Hf$_{2}$Au$_{3}$Cu, (110) slab, about 7 Å thick, with Ag for the outermost Au by HSE06 -> density of states within about 0.2 eV of the Fermi energy 0.499 states/eV per atom
Ni8N (space group Fm-3m), (111) surface, 4.1 Å film by HSE06 (remark: doubtful: the cells may be in different spin or electronic states, so their differences needn't come from the stated change) -> density of states within about 0.2 eV of the Fermi energy 0.189 states/eV per atom, DOS spin polarization near E$_{F}$ -45.27 %
MgAuP(11-20) slab (space group P3m1), 10.3 Å film by vdW-DF3-opt1 (remark: doubtful: it includes the strain energy of another functional's geometry) -> γ$_{surf}$ 0.80 J/m²
Rb$_{4}$PtAs$_{2}$(11-20) slab (space group R-3m), 8.7 Å film by PBEsol -> electron work function 2.42 eV
gallium monotelluride (space group R-3m), atomically thin sheet, 1 layer by HSE06+D3 -> calculated lowest direct bandgap 2.467 eV; vs measured: GaTe (P63/mmc): smallest direct gap 1.45 eV (film, optical transmission)
Ru$_{4}$Ag$_{2}$CuNi$_{5}$ (space group Cm) by PBEsol -> ρ 10.66 g/cc, average nearest-neighbor distance 2.508 Å, lattice parameter a 5.104 Å, b 8.606 Å, unit-cell edge length c 7.046 Å, β (conventional cell) 100.4 deg
AgCuO$_{2}$(0 0 1) slab (space group P2$_{1}$/c), 12.0 Å film by PBEsol -> γ$_{surf}$ 0.89 J/m²
Sr$_{2}$CuP$_{2}$O$_{8}$(0 0 1) slab (space group C2/m), 12.6 Å film by r²SCAN+D3(BJ)-ATM (remark: not the ground state) -> VBM depth below vacuum 5.93 eV
NbPd$_{14}$Ag (space group P4/mmm), neutral Nb on the Pd site (Nb$_{Pd}$) (site 5 of 5), 32-atom cell by r²SCAN -> density of states within about 0.4 eV of the Fermi energy 0.760 states/eV per atom
GaB2P2Sb (space group P3m1) by HLE16 -> orientationally averaged effective hole mass (harmonic average) 0.265 m0
CoPd$_{2}$(0 0 1) slab (space group C2/m), 17.8 Å film by MEAM (force field) -> γ$_{surf}$ 1.67 J/m²
InAl$_{2}$NP$_{2}$ (space group I-4m2) by DSH -> calculated widest gap in the density of states around E$_{F}$ 1.090 eV, calculated HOMO-LUMO energy gap ΔE$_{HL}$ 1.090 eV